B1 InP, substitutional Si impurity at the P site (SiP), sublattice concentration 1/16
functional: DFT-r2SCAN
remark: doubtful: it includes the strain energy of another functional's geometry
energy of substitution: 1.33 eV

BiNbO4 in P2/c, no. 13
functional: DFT-PBE
remark: without LO-TO splitting
highest Γ-point phonon frequency: 718 cm⁻¹
observed: BiNbO4 (Pnna): highest zone-centre phonon = 894 cm⁻¹ (powder, Raman scattering at room temperature)

WC-type NbN, (11-20) facet, 7.3 Å thick
functional: DFT-r2SCAN
E_surf: 3.18 J/m2

Bi2Sb2Se3S3, sheet
functional: HSE06@PBE
ionization potential (IP): 6.09 eV